DFT results

[PET-OMAD-S (machine-learned potential)] HgZnSSe (R3m) (remark: without LO-TO splitting): highest zone-center phonon = 293 cm⁻¹
[DFT (LDA)] α-cesium lead triiodide (remark: without LO-TO splitting): highest zone-center phonon = 102 cm⁻¹
[PET-OMat-S (machine-learned potential)] orthorhombic Ge3Si5 (Pmm2) (remark: without LO-TO splitting): highest zone-center phonon = 479 cm⁻¹
[SevenNet-0 (machine-learned potential)] Sr2TiRuO6 (I4/m) (remark: without LO-TO splitting): highest zone-center phonon = 727 cm⁻¹
[PET-MAD-S 1.6 (machine-learned potential)] trigonal PdPtSbAs (P3m1) (remark: without LO-TO splitting): highest zone-center phonon = 185 cm⁻¹
[DFT (PBEsol)] wurtzite MgTe (P63mc), started as wurtzite (remark: without LO-TO splitting): highest zone-center phonon = 261 cm⁻¹
[MACE-MPA-0 (machine-learned potential)] tetragonal Pb2BiTaO6 (P4/mmm) (remark: without LO-TO splitting): highest zone-center phonon = 759 cm⁻¹
[PBEsol+D3(BJ)] trigonal Ga2AlAs3 (P3m1) (remark: without LO-TO splitting): highest zone-center phonon = 376 cm⁻¹
[DFT (PBEsol)] Ba2LaTaO6 (Pmm2) (remark: without LO-TO splitting): highest zone-center phonon = 781 cm⁻¹
[DFT (LDA)] trigonal K2AgI3 (P-3m1) (remark: without LO-TO splitting): highest zone-center phonon = 160 cm⁻¹
[DFT (PBE)] GaS, sheet, +2.4% biaxial strain in its plane (remark: without LO-TO splitting): highest zone-center phonon = 341 cm⁻¹
[PBE+D3(BJ)] trigonal Mo2Se3Te (P3m1), uniaxially strained by -0.5% along [11-20] (remark: without LO-TO splitting): highest zone-center phonon = 343 cm⁻¹
[PET-MAD-S 1.6 (machine-learned potential)] 2H-SiGe, uniaxially strained by -1.5% along [1-100] (remark: without LO-TO splitting): highest zone-center phonon = 416 cm⁻¹; vs experiment: Si0.5Ge0.5 (diamond-type random alloy, Fd-3m): highest zone-centre phonon 490 cm⁻¹ (film, 300 K, Raman scattering)
[DFT (LDA)] orthorhombic GeSi3 (Pmn21), (001) biaxial strain, ε = +0.75% (remark: without LO-TO splitting): highest zone-center phonon = 498 cm⁻¹; vs experiment: Si0.75Ge0.25 (diamond-type random alloy, Fd-3m): highest zone-centre phonon 502 cm⁻¹ (film, 300 K, Raman scattering)
[MACE-MPA-0 (machine-learned potential)] monoclinic Hf2NbNiSi4 (Pm) (remark: without LO-TO splitting): highest zone-center phonon = 416 cm⁻¹
[DFT (LDA)] 1T-NiTe2 (P-3m1), -2% uniaxial strain along [0001] (remark: without LO-TO splitting): highest zone-center phonon = 227 cm⁻¹